First-principles data

We ran PET-OMat-S (machine-learned potential) on ordered Al0.5Ga0.5N (space group No. 164) (superlattice period 2 + 2) and found that its V/N is 11 Å^3/atom.

Experiment gives Na2SiO3 (Cmc21) a volume of 12.58 Å³/atom (diffraction). We ran DFT-LDA on Na2SiO3 (space group Cmc21) and found that its V/N is 12 Å^3/atom.